With PBEsol, we obtain for rutile WO2 a C33 of 535.0 GPa, a C44 of 153.9 GPa and a VRH Poisson's ratio of 0.287.
With PBEsol, we obtain for YBiO3 (P-3m1) (2 + 2 superlattice) a C33 of 166.1 GPa, a C44 of 61.74 GPa, a VRH Poisson's ratio of 0.369, a polycrystalline longitudinal elastic wave velocity v_l of 4.887 km s⁻¹, a polycrystalline shear wave velocity of 2.227 km s⁻¹ and a Θ_D (elastic) of 308.3 K.
Calculations on Pt2Al (I4/mmm) with HSE06 yield a C33 of 255.2 GPa, a C44 of 75.50 GPa, a VRH Poisson's ratio of 0.376, a polycrystalline longitudinal elastic wave velocity v_l of 4.305 km s⁻¹, a polycrystalline shear wave velocity of 1.921 km s⁻¹ and a Θ_D (elastic) of 264.4 K.
Calculations on Ac2H2ClFI2 (R3m) (1 + 1 superlattice) with rVV10 yield a C33 of 39.24 GPa, a C44 of 7.18 GPa and a VRH Poisson's ratio of 0.304.
With PBEsol, we obtain for BaSrMg2P2H2 (P3m1) (1 + 1 superlattice) a C33 of 39.09 GPa, a C44 of 40.87 GPa, a VRH Poisson's ratio of 0.229, a polycrystalline longitudinal elastic wave velocity v_l of 4.839 km s⁻¹, a polycrystalline shear wave velocity of 2.868 km s⁻¹ and a Θ_D (elastic) of 353.0 K.
Calculations on LaCoGa2Bi (P4/mmm) with HSEsol yield a C33 of 139.5 GPa, a C44 of 24.38 GPa, a VRH Poisson's ratio of 0.330, a polycrystalline longitudinal elastic wave velocity v_l of 3.822 km s⁻¹, a polycrystalline shear wave velocity of 1.926 km s⁻¹ and a Θ_D (elastic) of 230.2 K.
With PBEsol, we obtain for BaPtSnGe2 (I4mm) a C33 of 128.3 GPa, a C44 of 39.21 GPa, a VRH Poisson's ratio of 0.300, a polycrystalline longitudinal elastic wave velocity v_l of 3.918 km s⁻¹, a polycrystalline shear wave velocity of 2.093 km s⁻¹ and a Θ_D (elastic) of 245.2 K.
With rVV10, we obtain for 1T-PdSe2 a C33 of 65.53 GPa, a C44 of 13.13 GPa and a VRH Poisson's ratio of 0.344.
When TiAl (γ, P4/mmm) is measured, the Poisson's ratio is 0.238. With r2SCAN, we obtain for γ-TiAl (P4/mmm) a C33 of 183.2 GPa, a C44 of 124.2 GPa, a VRH Poisson's ratio of 0.237, a polycrystalline longitudinal elastic wave velocity v_l of 7.610 km s⁻¹, a polycrystalline shear wave velocity of 4.468 km s⁻¹ and a Θ_D (elastic) of 584.5 K.
Calculations on AuIn (P6_3/mmc) with PBEsol yield a C33 of 135.5 GPa, a C44 of 37.00 GPa and a VRH Poisson's ratio of 0.437.
With PBEsol, we obtain for RbCsKCu3P2 (R-3m) (2 + 2 superlattice) a C33 of 48.75 GPa, a C44 of 12.11 GPa, a VRH Poisson's ratio of 0.336, a polycrystalline longitudinal elastic wave velocity v_l of 3.039 km s⁻¹, a polycrystalline shear wave velocity of 1.509 km s⁻¹ and a Θ_D (elastic) of 172.3 K.
With rVV10, we obtain for Lu2H2ClI3 (P3m1) a C33 of 37.59 GPa, a C44 of 7.26 GPa, a maximum phonon frequency at Γ (simulation cell) of 985.3 cm-1 and a VRH Poisson's ratio of 0.269.
In experiments on Au (3-layer polytype, Fm-3m), the Debye temperature is 170 K (calorimetric, Debye curve fitted where Cm = half of 3R). In experiments on Au (Fm-3m), the transverse speed of sound is 1.2 km/s (polycrystal, 295 K). In experiments on Au (fcc, Fm-3m), the Poisson's ratio is 0.42. In experiments on Au (phase not stated), the longitudinal speed of sound is 3.24 km/s (hard drawn, isotropic). Calculations on hcp Au with LDA yield a C33 of 255.7 GPa, a C44 of 27.69 GPa, a VRH Poisson's ratio of 0.419, a polycrystalline longitudinal elastic wave velocity v_l of 3.321 km s⁻¹, a polycrystalline shear wave velocity of 1.243 km s⁻¹ and a Θ_D (elastic) of 163.7 K.
With r2SCAN, we obtain for MgAs2 (I4_122) a C33 of 90.26 GPa, a C44 of 27.17 GPa and a VRH Poisson's ratio of 0.294.
Calculations on CaNiPdGeSi (P4/nmm) (1 + 1 superlattice) with PBEsol yield a C33 of 168.9 GPa, a C44 of 62.92 GPa, a VRH Poisson's ratio of 0.326, a polycrystalline longitudinal elastic wave velocity v_l of 5.273 km s⁻¹, a polycrystalline shear wave velocity of 2.681 km s⁻¹ and a Θ_D (elastic) of 352.9 K.
With r2SCAN, we obtain for Y2Ir3Ga (R-3m) a C33 of 283.2 GPa, a C44 of 42.84 GPa, a VRH Poisson's ratio of 0.331, a polycrystalline longitudinal elastic wave velocity v_l of 4.543 km s⁻¹, a polycrystalline shear wave velocity of 2.283 km s⁻¹ and a Θ_D (elastic) of 291.6 K.
Calculations on ZrSe2 (R3m) with GFN1-xTB (tight binding) (remark: doubtful: it relaxed to a cell whose proportions differ from the given one's by over 8%) yield a C33 of 66.63 GPa, a C44 of 0.73 GPa and a VRH Poisson's ratio of 0.396.
With r2SCAN+D3(BJ), we obtain for 3R-NbS2 (R3m) a C33 of 51.07 GPa, a C44 of 10.64 GPa and a VRH Poisson's ratio of 0.270.
Calculations on NbMo2Al (P4/mmm) with PBEsol yield a C33 of 251.7 GPa, a C44 of 120.0 GPa, a maximum phonon frequency at Γ (simulation cell) of 341.1 cm-1, a VRH Poisson's ratio of 0.343, a polycrystalline longitudinal elastic wave velocity v_l of 6.076 km s⁻¹ and a polycrystalline shear wave velocity of 2.970 km s⁻¹.
When TaB2 (P6/mmm) is measured, the Debye temperature is 545 K. Calculations on AlB2-type TaB2 (P6/mmm) with r2SCAN yield a C33 of 473.4 GPa, a C44 of 225.3 GPa, a VRH Poisson's ratio of 0.227, a polycrystalline longitudinal elastic wave velocity v_l of 6.975 km s⁻¹, a polycrystalline shear wave velocity of 4.145 km s⁻¹ and a Θ_D (elastic) of 654.2 K.
With PBEsol, we obtain for AlB2-type YB2 (P6/mmm) a C33 of 348.7 GPa, a C44 of 170.9 GPa, a VRH Poisson's ratio of 0.146, a polycrystalline longitudinal elastic wave velocity v_l of 8.647 km s⁻¹, a polycrystalline shear wave velocity of 5.565 km s⁻¹ and a Θ_D (elastic) of 798.5 K.
With PBEsol, we obtain for Zr2V3W (R-3m) a C33 of 242.6 GPa, a C44 of 38.22 GPa, a VRH Poisson's ratio of 0.398, a polycrystalline longitudinal elastic wave velocity v_l of 5.032 km s⁻¹, a polycrystalline shear wave velocity of 2.069 km s⁻¹ and a Θ_D (elastic) of 273.8 K.
Calculations on Ti2Si (P4/nmm) with r2SCAN yield a C33 of 310.6 GPa, a C44 of 83.04 GPa and a VRH Poisson's ratio of 0.337.